Simulation summary

At the DFT-r2SCAN level, rutile CoF$_2$ shows a magnetization M of 0.00 μB/atom.
At the RPA, on RPBE's structures level, the (110) surface of chalcopyrite CuGaTe$_2$ (sites: 1) shows an adsorption energy of CO in the random phase approximation of -0.41 eV.
At the DFT-r2SCAN level, the (10$\bar{1}$1) surface of Rh$_3$Sn$_2$ (space group P$\bar{3}$m1) shows a γ$_{surf}$ of 1.08 J/m^2.
At the DFT-HSE06 level, orthorhombic PdS$_2$ (space group Pbca) shows a theoretical minimum direct band gap of 1.74 eV and a theoretical fundamental gap including spin–orbit effects of 0.86 eV. Experiment gives it a band gap of 0.7 eV.